DFT results

Compound, Symmetry, System, Functional, Remark, Result, experiment
Tb2Cr15Ir2, No. 166, -, DFT-PBE, -, mean atomic volume 14 A^3/atom, -
ZrTiGe2Si2, No. 3, "(001) biaxial strain, ε = -1%", DFT (LDA), -, density of states within about 0.4 eV of the Fermi energy 0.370 states/eV per atom, -
L10 PtFe, P4/mmm, -, DFT-PBE, -, density of states within about 0.4 eV of the Fermi energy 1.108 states/eV per atom; maximum atom-resolved spin moment 3.003 Bohr magnetons, "ordered moment 2.8 μB (for Fe, by neutron diffraction, on a bulk sample)"
Y2SnSiO7, Cm, on the lattice of Y2GeSiO7, DFT-PBE, -, effective mass of electrons 0.52 m_0, -
V3Sb2Se3, No. 189, constrained to the V3As2Se3 lattice, DFT-PBE, -, net magnetization 0.4 Bohr magnetons per atom, -
MgHgSeTe, R3m, -4.5% uniaxial strain along [1-100], DFT-PBE, doubtful: the gap is so narrow that the bands may be crossed or inverted, calculated bandgap energy 0.1 eV, -
Pb2AlTaO6, P4/mmm, +3% shear strain between [001] and [110], DFT-PBEsol, doubtful: the differences between the cells may be largely numerical noise or rounding, effective mass of electrons 0.41 m_0, -
SiSn, No. 166, -, optB88-vdW, -, C13 26.95 GPa; C33 101.6 GPa; C44 27.03 GPa; VRH Poisson's ratio 0.273; Vickers hardness (empirical model) 3.737 GPa; longitudinal wave speed cL in a polycrystal 4.288 km s⁻¹, -
Ga3Al2PSb4, No. 44, -, DFT-PBE, -, mean atomic volume 28 A^3/atom, -
Fe4Co2PtNi, No. 12, "(001) in-plane biaxial strain of +2%, no out-of-plane cell relaxation", DFT-PBE, -, density of states within about 0.2 eV of the Fermi energy 0.956 states/eV per atom; near-EF spin polarization -66.56 %; maximum atom-resolved spin moment 2.709 Bohr magnetons; total energy per atom referenced to zero strain 13.28 meV per atom; mean biaxial stress (tension positive) 8.400 GPa, -
SnSi2, No. 139, -, SCAN, doubtful: it includes the strain energy of another functional's geometry, ΔHf 0.6 eV atom⁻¹, -
Be2YN2Cl, No. 187, "(0001) biaxial strain, ε = +1.6%", DFT (LDA), doubtful, hole eff. mass (directional harmonic avg.) 1.371 m_0, -
CdZn3O4, No. 8, "(100) biaxial strain, ε = +2%", PBE+D3, -, effective mass of electrons 0.09 m_0, -
YGaN2, No. 156, -, PET-OMAD-S (machine-learned potential), -, VRH shear modulus G 35.14 GPa; Hill Young's modulus EH 96.76 GPa; C11 184.7 GPa; C12 100.2 GPa; C13 107.0 GPa; C33 178.3 GPa, -
NaCaAlAs2, Pmmm, -, PBE+D4, -, ΔHf 0.0 eV atom⁻¹, -
NbTiN2, P4/mmm, +1% biaxial strain in the (100) plane, MACE-MPA-0 (machine-learned potential), -, total energy per atom referenced to zero strain 2.633 meV per atom; mean biaxial stress (tension positive) 4.032 GPa, -
Sr2HfTiO6, No. 123, +1.5% axial strain along [110] at fixed cross-section, PET-MAD-S 1.6 (machine-learned potential), -, total energy per atom referenced to zero strain 2.972 meV per atom; stress along the uniaxial loading direction (positive for tension) 4.780 GPa, -
InAlTe3, No. 194, -, SevenNet-0 (machine-learned potential), -, VRH shear modulus G 4.46 GPa; Hill Young's modulus EH 12.92 GPa; C11 46.47 GPa; C12 45.11 GPa; C13 30.10 GPa; C33 69.31 GPa, -
Cu3TaAs2I2, No. 35, -, DFT-PBEsol, -, longest As–neighbour distance in the first coordination sphere 2.464 Å, -
Nb2W3C2N3, No. 6, "(010) biaxial strain, ε = +1%", PET-OMat-S (machine-learned potential), -, total energy per atom referenced to zero strain 5.235 meV per atom; mean biaxial stress (tension positive) 7.572 GPa, -
Ru5Cu2Al3, No. 10, -, DFT-PBEsol, -, shortest bond length from Ru to its first coordination sphere 2.540 Å; longest Ru–neighbour distance in the first coordination sphere 2.981 Å, -
Ta6AlSiC4, P-6m2, -, DFT-PBEsol, -, ΔHf -0.6 eV atom⁻¹, -
TiSi2GeO8, No. 2, 12 GPa, DFT-PBEsol, doubtful, effective mass of electrons 2.02 m_0, -
MnFeNi2, No. 119, "(001) in-plane biaxial strain of +3.6%, no out-of-plane cell relaxation", DFT-PBEsol, not the ground state, mean NN distance 2.559 Å; shortest bond length from Fe to its first coordination sphere 2.559 Å; longest Fe–neighbour distance in the first coordination sphere 2.576 Å, -
Be2NiZnAl2, No. 6, 12 GPa, DFT-PBE, -, mean atomic volume 12 A^3/atom, -
MnFePtCo, No. 99, "(100) biaxial strain, ε = -1.2%", PET-OMat-S (machine-learned potential), -, mean atomic volume 13 A^3/atom, -
CaMg2Sb2, P-3m1, +1% uniaxial strain along [11-20], DFT-PBE, -, static k value 18, -
Sc2Ge2Te5, No. 164, under uniaxial strain of -3.6% in the [0001] direction, hybrid DFT (HSE06), -, calculated bandgap energy 0.9 eV, -
TaNbP2, No. 44, -, PET-OMAD-S (machine-learned potential), -, VRH shear modulus G 100.2 GPa; Hill Young's modulus EH 255.4 GPa, -
Hf3SSe5, No. 156, 2 GPa, PET-OMAD-S+D3(BJ) (machine-learned potential), -, lowest ω_opt(Γ) (< 0 if imaginary) 31.91 cm^-1, -
V6Ni16P7, No. 225, -, DFT-PBE, -, mean atomic volume 11 A^3/atom, -
Hf2N, No. 136, -, DFT (LDA), -, mean atomic volume 15 A^3/atom, -